Compound & Space group & Case & experiment & Method & Result \\
\hline
La$_{2}$Ir$_{2}$O$_{7}$ & No. 227 & double counting: following, kelvin: 600 & - & r2SCAN+DMFT at 600 K, paramagnetic & paramagnet's gap by DMFT 0.0 eV \\
Hf$_{2}$MnCo$_{3}$ & No. 166 & double counting: fixed, kelvin: 1200 & - & r2SCAN+DMFT at 1200 K with a fixed double counting, paramagnetic & paramagnet's gap by DMFT 0.0 eV; largest instantaneous local moment along one axis by DMFT 2.50 μB \\
Mn(SO$_{4}$)(SeO$_{3}$) & No. 147 & double counting: following, kelvin: 600 & - & r2SCAN+DMFT at 600 K, paramagnetic & paramagnet's gap by DMFT 2.8 eV; paramagnet's largest lasting local moment along one axis by DMFT 2.93 μB; largest instantaneous local moment along one axis by DMFT 3.12 μB \\
V$_{3}$As$_{2}$O$_{9}$ & No. 100 & double counting: following, kelvin: 600 & - & PBEsol+DMFT at 600 K with no U on the anions, paramagnetic & paramagnet's gap by DMFT 1.2 eV; paramagnet's largest lasting local moment along one axis by DMFT 1.02 μB; largest instantaneous local moment along one axis by DMFT 1.68 μB \\
FeCoSb & F-43m & double counting: fixed, kelvin: 600 & - & r2SCAN+DMFT at 600 K with a fixed double counting, paramagnetic & paramagnet's gap by DMFT 0.0 eV; paramagnet's largest lasting local moment along one axis by DMFT 2.50 μB; largest instantaneous local moment along one axis by DMFT 2.74 μB \\
MnAs & No. 225 & double counting: fixed, kelvin: 600 & MnAs (P63/mmc): band gap 0 eV (a metal, no gap) & r2SCAN+DMFT at 600 K with a fixed double counting, paramagnetic & paramagnet's gap by DMFT 0.0 eV; paramagnet's largest lasting local moment along one axis by DMFT 3.59 μB; largest instantaneous local moment along one axis by DMFT 3.75 μB \\
CaFe$_{2}$Ni$_{3}$ & No. 191 & double counting: fixed, kelvin: 600 & - & r2SCAN+DMFT at 600 K with a fixed double counting, paramagnetic & paramagnet's gap by DMFT 0.0 eV; paramagnet's largest lasting local moment along one axis by DMFT 2.29 μB; largest instantaneous local moment along one axis by DMFT 2.57 μB \\
Fe$_{2}$Co$_{3}$Al & No. 164 & double counting: fixed, kelvin: 600 & - & r2SCAN+DMFT at 600 K with a fixed double counting, paramagnetic & paramagnet's gap by DMFT 0.0 eV; paramagnet's largest lasting local moment along one axis by DMFT 2.49 μB; largest instantaneous local moment along one axis by DMFT 2.73 μB \\
MnFeAs & F-43m & double counting: fixed, kelvin: 600 & - & r2SCAN+DMFT at 600 K with a fixed double counting, paramagnetic & paramagnet's gap by DMFT 0.0 eV; paramagnet's largest lasting local moment along one axis by DMFT 2.76 μB; largest instantaneous local moment along one axis by DMFT 3.16 μB \\
Ni2Pd4Pt3 & I4/mmm & double counting: fixed, kelvin: 600 & - & r2SCAN+DMFT at 600 K with a fixed double counting, paramagnetic & paramagnet's gap by DMFT 0.0 eV; mass enhancement by DMFT 1.29 \\
cubic perovskite BaNbO3 & Pm-3m & double counting: following, kelvin: 600 & - & r2SCAN+DMFT at 600 K, paramagnetic & paramagnet's gap by DMFT 0.0 eV; mass enhancement by DMFT 1.26 \\
Ta3Co16 & P63/m & double counting: fixed, kelvin: 600 & - & r2SCAN+DMFT at 600 K with a fixed double counting, paramagnetic & paramagnet's gap by DMFT 0.0 eV \\